DFT results

[PBEsol] ordered Cd0.5Zn0.5S in P3m1, #156: Hill shear modulus = 23.34 GPa, Young's modulus (Voigt–Reuss–Hill average) = 62.73 GPa, elastic stiffness c11 = 95.70 GPa, elastic stiffness c12 = 51.41 GPa, elastic stiffness c13 = 46.24 GPa
[Stillinger-Weber (force field)] ordered Hg0.5Cd0.5S in P3m1, #156: average volume per atom = 25.0 Å³ per atom
[r2SCAN] hcp zinc, at 8 GPa: softest optical mode frequency at q = 0 (negative if unstable) = 87.29 1/cm
[GW (G₀W₀@PBEsol)] wurtzite GeC in P63mc, at 1.5 GPa: computed Eg = 3.14 eV
[PBEsol] WRu2Pt in Fm-3m, #225: formation energy = 0.20 eV atom⁻¹
[PBE] WRe in Pm-3m, #221: average volume per atom = 15.5 Å³ per atom
[PBEsol] CaCd2P2 in P-3m1, #164: density = 5.002 g cm⁻³, mean nearest-neighbour (NN) spacing = 2.672 Å, a = 4.252 Å, c-axis length = 6.931 Å, average nearest-neighbor distance at the 4-coordinate Cd site = 2.643 Å; vs observed: density = 4.87 g/cm³ (CaAl2Si2 type, X-ray density, X-ray diffraction), a = 4.277, c = 7.031 Å (CaAl2Si2 type, X-ray diffraction)
[HSE06] alpha-alane (aluminum hydride): computed Eg = 3.65 eV; vs observed: optical gap = 3.72 eV (powder, UV-vis diffuse reflectance absorption edge)
[PET-OMAD-S (machine-learned potential)] antifluorite Li2Se in Fm-3m: average volume per atom = 17.5 Å³ per atom; vs observed: volume = 18.05 Å³/atom (diffraction)
[r2SCAN] beta1-trinickel silicide (remark: doubtful): density of states within about 0.2 eV of the Fermi energy = 0.469 states/eV per atom
[PBEsol] Hf2Ge in I4/mcm, +0.75% biaxial strain in the (001) plane: density of states within about 0.2 eV of the Fermi energy = 0.396 states/eV per atom, intraband plasma frequency ωp (isotropic average) = 3.738 eV, Drude ħω_p (ab-plane component) = 2.808 eV, intraband plasma frequency ωp (E ∥ c) = 5.114 eV, ρ0λ averaged over transport directions = 18.08 10⁻¹⁶ Ω m², bulk resistivity × MFP, basal plane = 29.10 10⁻¹⁶ Ω m²
[MACE-MPA-0 (machine-learned potential)] BaGaSnH in P3m1, #156 (remark: without LO-TO splitting): top zone-centre optical mode = 1122 1/cm
[PET-OMAD-S (machine-learned potential)] rocksalt hafnium nitride in Fm-3m, #225: Hill shear modulus = 159.6 GPa, Young's modulus (Voigt–Reuss–Hill average) = 398.4 GPa, elastic stiffness c11 = 582.4 GPa, elastic stiffness c12 = 104.3 GPa, elastic stiffness c44 = 121.1 GPa, maximum zone-centre vibrational frequency of the computational cell = 518.1 1/cm; vs observed: shear modulus = 202 GPa (cubic), Young's modulus = 411 GPa (rock salt), C11 = 679 GPa (295 K, neutron scattering), C12 = 119 GPa (rock salt), C44 = 150 GPa (295 K, neutron scattering)
[vdW-DF-C09] antifluorite potassium selenide: isotropic Poisson ratio (VRH) = 0.311, speed of sound (longitudinal, polycrystalline) = 3.542 km/s, S-wave velocity of the polycrystalline material = 1.855 km/s, Debye temperature from elastic constants = 186.3 K
[PBE+D3] zinc oxide (ZnO) in F-43m, #216: average volume per atom = 12.1 Å³ per atom; vs observed: ZnO (P63mc): volume = 11.90 Å³/atom (298 K, diffraction)
[PBEsol] Li8SeO3 in Pm-3m, #221: Debye temperature from elastic constants = 578.8 K
[PBEsol] Al3PN2 in I-4m2, #119: bulk modulus K = 146 GPa
[PBEsol] MgPbSe2 in P4/mmm: density = 6.465 g cm⁻³, mean nearest-neighbour (NN) spacing = 2.922 Å, avg. distance from Pb to its 6 NNs = 2.924 Å, avg. distance from Mg to its 6 NNs = 2.924 Å
[r2SCAN] alpha-magnesium: average volume per atom = 22.6 Å³ per atom; vs observed: volume = 23.79 Å³/atom (diffraction)
[PBEsol] α-calcium fluoride: softest optical mode frequency at q = 0 (negative if unstable) = 252.9 1/cm, κl,avg (300 K) = 9.392 W m-1 K-1, Tr(κL)/3 at 300 K with zero isotopic mass variance = 9.438 W m-1 K-1; vs observed: thermal conductivity = 9.7 W/(m K) (295 K, two-strip method)
[PBEsol] BAl3As4 in R3m: density = 3.937 g cm⁻³, mean nearest-neighbour (NN) spacing = 2.313 Å, a = 3.861 Å, c-axis length = 38.37 Å, average nearest-neighbor distance at the 4-coordinate B site = 2.257 Å
[MS2] rock-salt ZrN in Fm-3m, at 5 GPa: average volume per atom = 11.7 Å³ per atom; vs observed: ZrN (Fm-3m) at ambient pressure: volume = 11.99 Å³/atom (diffraction)
[r2SCAN] NaNCO in R3m, #160, -1.2% biaxial strain in the (0001) plane: a = 3.518 Å, c-axis length = 15.15 Å, density = 1.993 g cm⁻³, mean nearest-neighbour (NN) spacing = 1.501 Å, minimum first-shell coordination distance d_min of N = 1.185 Å, maximum first-shell N–neighbour separation r_max = 1.185 Å; vs observed: unstrained NaNCO (F5_1 type, R3m): density = 1.937 g/cm³; unstrained NaNCO (R3m): a = 3.576, c = 15.1 Å
[LDA] WAlN2 in P3m1, #156: density of states within about 0.2 eV of the Fermi energy = 0.670 states/eV per atom, mean carrier speed at the Fermi energy = 2.443 10⁵ m/s
[r2SCAN] body-centered cubic zirconium: density of states within about 0.4 eV of the Fermi energy = 1.692 states/eV per atom
[PBE] Li7Mg in P-6m2, #187: formation energy = -0.02 eV atom⁻¹
[SevenNet-0 (machine-learned potential)] TaMoN2 in Imm2, #44: formation energy = -0.66 eV atom⁻¹
[PBE] PdAl in P213, #198: density of states within about 0.2 eV of the Fermi energy = 0.264 states/eV per atom
[PET-OMat-S (machine-learned potential)] InCu2Sb in P-6m2, #187 (remark: without LO-TO splitting): top zone-centre optical mode = 222 1/cm
[r2SCAN] face-centered cubic lithium: bulk resistivity at room temperature = 8.9 micro-ohm cm; vs observed: Li (Im-3m): resistivity = 9.28 μΩ cm (polycrystal, 293 K, handbook value)
[PBEsol] ZrS in P4/nmm, +4.5% shear strain between [100] and [001]: density of states within about 0.2 eV of the Fermi energy = 0.649 states/eV per atom, intraband plasma frequency ωp (isotropic average) = 6.169 eV, ρ0λ averaged over transport directions = 8.536 10⁻¹⁶ Ω m², energy relative to the unstrained structure = 3.566 meV atom⁻¹, τ = 1.611 GPa
[HSE06@PBE] wurtzite cadmium telluride, at 1.5 GPa: computed Eg (direct) = 1.495 eV; vs observed: CdTe (P63mc): band gap = 1.47 eV (film, UV-Vis absorption)